Simulation summary

Within PBE, CaFe2PAs (space group I4mm) is found to have a lowest optical phonon at the zone centre (negative if imaginary) of 171.9 cm⁻¹.

The (100) surface of rutile VO2 (space group P42/mnm) (6.8 Å film) was studied in PBE, where its work function equals 5.45 eV. Experimentally, VO2 (P21/c) has a work function of 4.81 eV.

Within PBE, the (100) facet of Cr2PAs (space group Pmn21) (film thickness 4.7 Å) (remark: doubtful) is found to have a work function of 4.65 eV.

Within PBEsol, a (0001) film of Rh (rhodium metal) (roughly 11 Å in thickness, outermost Rh sites occupied by Co) (remark: doubtful) is found to have a density of states within about 0.2 eV of the Fermi level of 1.577 states/eV per atom.

In5GaBAlP8 (space group Pm) was studied in PBEsol, where its volume equals 22.1 Å³ per atom.

The (11-20) facet of Mg3STe2 (space group P-3m1) (film thickness 6.0 Å) was studied in PET-OMat-S (machine-learned potential), where its surface energy equals 0.59 J/m².

TaNO (space group C2/m) was studied in HSE06@PBE, where its calculated smallest direct gap equals 3.749 eV. Experiment gives TaNO (C2/m) a smallest direct gap of 2.59 eV (powder, optical).

Within r2SCAN+D3(BJ), a sheet of HfTiS4 (space group C2/c) (2-layer slab) is found to have an ionization potential of 6.40 eV.

Within PBE, Ti2NbCN2 (space group Immm) is found to have a density of states within about 0.2 eV of the Fermi level of 0.364 states/eV per atom.

The (100) facet of GeSiN2O (space group P21) (film thickness 9.6 Å) was studied in r2SCAN+rVV10, where its calculated smallest direct gap equals 3.551 eV.

A (001) film of ZnSnSb2 (zinc tin antimonide) (roughly 14 angstroms thick) was studied in PBEsol, where its lattice constant a equals 4.528 Å, its mean distance to the nearest neighbour equals 2.872 Å and its height between the outermost atoms equals 13.44 Å.

The (10-10) facet of ZnO (zinc(II) oxide) (film thickness 5.6 Å) was studied in HSE06@PBE, where its ionization potential equals 7.37 eV. In the lab, the (10-10) surface of ZnO (P63mc) shows an ionisation energy of 8 eV ((10-10) face).